First-principles data

formula & space group & system & method & remark & result & measured \\
\hline
SmH2 & Fm-3m & - & PBEsol & - & cell volume per atom 13.5 Å³/atom & volume = 12.95 Å³/atom (diffraction) \\
tantalum titanium carbide TaTi₄C₅ & I4/m & Si-on-C substitution (SiC) (next to 2 Ta and 4 Ti), 1 in 15 & r²SCAN & - & DOS within ~0.4 eV of EF 0.219 states/eV per atom & - \\
SrIr₂GaSn intermetallic & Cmme & - & r²SCAN & - & DOS within ~0.4 eV of EF 0.409 states/eV per atom & - \\
Mg2Si & Fm-3m & Zr substituting for Mg, 6.25% Zr & DD-PBE0 & doubtful: the moment doesn't fit the electron count, so bands are partly filled on this k-mesh & calculated largest gap near EF 0.343 eV; calculated energy of the lowest unoccupied state relative to the highest occupied state 0.000 eV; total magnetic moment per cell 0.749 Bohr magnetons; highest spin moment of any atom 0.274 Bohr magnetons & undoped Mg2Si (antifluorite, Fm-3m): band gap = 0.77 eV (0 K, indirect) \\
CuSiF₆ & P-1 & O-on-F substitution (OF) (site 1 of 3), 16.7% O & TASK & - & total magnetic moment per cell 2 Bohr magnetons; highest spin moment of any atom 0.854 Bohr magnetons & - \\
niobium nickel germanide Nb₂NiGe₂ & C2/m & (100) surface, 12.8 Å film & HSE12s & doubtful: it includes the strain energy of another functional's geometry & surface energy γ 2.07 J/m2 & - \\
Ba₂Mg₆Sn₃ intermetallic & P31m & Cd-on-Mg substitution (CdMg) (7-fold site), 1 in 18 & MN15-L & - & DOS within ~0.4 eV of EF 0.365 states/eV per atom & - \\
indium aluminum nitride InAl₄N₅ & I4/m & - & HSE06+BSE & - & refractive index at λ = 589 nm from the Bethe–Salpeter equation 2.438 & - \\